[r2SCAN meta-GGA] TiZr3Mg2C2 (P3m1) (remark: the magnetic order is undecided): magnetization M = 0.05 μ_B/atom
[r2SCAN meta-GGA] AlCu5 (P-62m): bulk modulus = 156 GPa
[the study of adsorption in HSE06+D4 (starting from r2SCAN's structures)] Ga4Mg7Sm3 (112) surface (C2/m): HSE06-D4 Ead of Cl = -2.65 eV
[r2SCAN meta-GGA] Ir14Ni (P4_2/mnm): calculated electronic band gap = 0.00 eV
[r2SCAN+rVV10] SnHgAg2Te2Se2 (100) surface (C2) (remark: may be polar): surface energy γ = 0.67 J/m^2
[band alignment in G0W0 (on r2SCAN's bands)] HgGa2S2 (R-3m), (0001) surface: IP (G0W0) = 6.47 eV, G0W0 electron affinity = 4.02 eV, G0W0 hole injection barrier from GaAs at the lowest-energy surface = 0.74 eV, limiting energy barrier from GaAs calculated with one-shot GW = 0.14 eV, conduction-band discontinuity ΔEC with respect to GaAs (one-shot GW, lowest-energy surface) = 0.14 eV
[r2SCAN meta-GGA] Rh2FeSr4O9 (P321) (remark: the magnetic order is undecided): maximum on-site magnetic moment = 3.84 μ_B, Js = 0.00 T, energy of the lowest non-ferromagnetic order relative to the ferromagnetic state = -9 meV per magnetic atom
[r2SCAN meta-GGA] ordered Ba0.5Sr0.5O (R-3m): static k value = 28.7
[r2SCAN meta-GGA] Mg2Sc2Y (021) surface (Cmcm): surface energy γ = 1.11 J/m^2
[r2SCAN+rVV10] Sr2Ga2O5 (Ima2): atomic volume = 13.1 Å^3/atom
[r2SCAN meta-GGA] SnGa2ZnP4 (I-42m): clamped-ion dielectric permittivity ε(∞) = 9.96, frequency of the softest optical mode at the Brillouin-zone center = 97 1/cm, ω_max(Γ) with LO–TO splitting = 377 1/cm
[r2SCAN meta-GGA] Nb4O5 (P4_2/nmc), neutral O-site vacancy (V_O): change in total cell magnetization due to one vacancy = 0.00 μ_B
[r2SCAN meta-GGA] CuZn2GaTe4 (I-42m), elements: metals: lowest energy change on exchanging the positions of two dissimilar atoms = 0.19 eV
[HSE06 hybrid DFT] BaY2NiO5 (Immm): calculated electronic band gap = 3.64 eV; vs experiment: band gap 2.3 eV (photoemission and inverse photoemission)
[r2SCAN meta-GGA] AlNi4Y (Cmmm): atomic volume = 13.8 Å^3/atom
[DD-r2SCANH with spin-orbit coupling] LuSeBr (Pmmn): difference between the lowest direct and fundamental band gaps (E_dir − Eg) in DD-r2SCANH = 0.03 eV
[r2SCAN+rVV10] Hf2Te (C2/m): formation energy = -0.58 eV per atom
[r2SCAN+rVV10] V3GdO9 (C2/c): atomic volume = 18.2 Å^3/atom
[r2SCAN meta-GGA] trigonal YOF: theoretical density = 5.23 g/cm³, decomposition energy (negative if stable) = -28 meV atom⁻¹, cohesion energy = 6.82 eV per atom; vs experiment: density 5.23 g/cm³ (rhombohedral, powder, X-ray density, X-ray diffraction)
[r2SCAN meta-GGA] Fe2Ir3 (R-3m), neutral Fe vacancy, Fe-rich: E_f = 1.79 eV
[r2SCAN meta-GGA] AlNi2Nd2 (001) surface (Immm), nonmagnetic calculation: E_vac − EF = 2.24 eV
[r2SCAN meta-GGA] PrMnSi (P4/nmm): formation energy = -0.60 eV per atom
[TASK] Ga2SrB2O7 (Cmcm): excess of the minimum direct energy gap over Eg (DFT, TASK functional) = 0.04 eV
[r2SCAN meta-GGA] ordered SrIn0.5Al1.5 (Cm): shear modulus = 33 GPa, E = 80 GPa
[r2SCANh] Ca32Ti7NbN32 (P1) (remark: the magnetic order is undecided): magnetization M = 0.01 μ_B/atom
[r2SCANh] Bi11Sc12O44(PO4) (C2): atomic volume = 12.3 Å^3/atom
[r2SCAN meta-GGA] RaGe4O9 (P321): magnetization M = 0.00 μ_B/atom
[G0W0 from r2SCAN (with r2SCAN's spin-orbit coupling added)] BeCdS2 (Pna2_1): calculated min. direct gap (G0W0, incl. SOC) = 4.02 eV, calculated energy of the minimum direct gap above Eg in G₀W₀ with SO coupling = 0.00 eV
[r2SCAN+rVV10] inverse spinel SnZn2O4 (101) surface (Imma) (remark: about 1.4 eV more on a face of like energy): semilocal EA = 3.66 eV, ionisation potential from a semi-local functional = 5.21 eV; vs experiment: SnZn2O4 (Fd-3m): electron affinity 4.33 eV, ionisation energy 7.94 eV
[py-sc-fermi, on r2SCAN's energies with HSE06's band edges] ZnBe3Te4 (P-43m), put: donor, on: cation, density: saturated, kelvin: 300, level: hse06-edges, depth: 0.5 (remark: with a chosen level of 0.5 eV): log₁₀ of the 300 K free-electron density in electrons per cubic centimeter = 6.0, common logarithm of the dissolved donor density ND in atoms per cubic centimetre = 18.5, distance of the Fermi level below the conduction band edge (Ec − EF) at 300 K = 0.75 eV
[r2SCAN+rVV10] InZnGeAs3 (Cm): theoretical density = 5.47 g/cm³, decomposition energy (negative if stable) = 26 meV atom⁻¹, cohesion energy = 3.17 eV per atom
[r2SCAN meta-GGA] ZnCu2Gd3Sb4 (I-42d): formation energy = -0.74 eV per atom